Computed values

According to vdW-DF-cx, Cu2VTeS3 (Cm) has a volume of 21.7 Å³ per atom.

At the WC level, Li5InO4 (C2/m) shows a volume of 11.0 Å³ per atom.

According to BEEF-vdW, intermetallic V5Ni (P2/m) (ε_biax = +0.5% in the (001) plane) has a volume of 13.1 Å³ per atom.

Experiment gives AlN (P63mc) a volume of 10.43 Å³/atom (diffraction). According to PET-OMat-S (machine-learned potential), AlN (aluminum nitride) (P42/mnm) has a volume of 11.1 Å³ per atom.

At the hybrid DFT (HSE06) level, Sn3Hg2PbS6 (tin mercury lead sulfide) (P-31m) shows a volume of 24.4 Å³ per atom.

At the optB88-vdW level, SrY2P (strontium yttrium phosphide) (R-3m) shows a volume of 32.8 Å³ per atom.

According to PET-MAD-S 1.6 (machine-learned potential), intermetallic Ti2VMo9 (Immm) has a volume of 15.5 Å³ per atom.

According to SCAN+rVV10, TiIr2Cu (P4/mmm) has a volume of 13.3 Å³ per atom.

According to DFT (r2SCAN), Na2PdO2 (sodium palladium oxide) (Cmc21) has a volume of 12.9 Å³ per atom.

According to PET-OMat-S (machine-learned potential), Co2InGe2 (cobalt indium germanide) (C2/m) has a volume of 15.6 Å³ per atom.

According to PET-MAD-S 1.6 (machine-learned potential), LiHg2TlSe2S2 (C2) has a volume of 26.7 Å³ per atom.

In the lab, unstrained GaN (P63mc) shows a volume of 11.52 Å³/atom (diffraction). At the DFT (LDA) level, rock-salt GaN (Fm-3m) (+3% biaxial strain in the (110) plane) shows a volume of 9.7 Å³ per atom.

According to mBEEF, GaAl2P2As (Imm2) has a volume of 21.2 Å³ per atom.

Measurements on unstrained LuVO4 (I41/amd) find a volume of 12.80 Å³/atom (298 K, diffraction). According to DFT-PBEsol, scheelite-type LuVO4 (I41/a) (+2.4% biaxial strain in the (110) plane) has a volume of 11.5 Å³ per atom.

At the MS-B86bl level, Zr4GaGeC2 (P-6m2) shows a volume of 16.8 Å³ per atom.

According to hybrid DFT (HSE06), LuBiV2O8 (lutetium bismuth vanadium oxide) (I-4) has a volume of 12.0 Å³ per atom.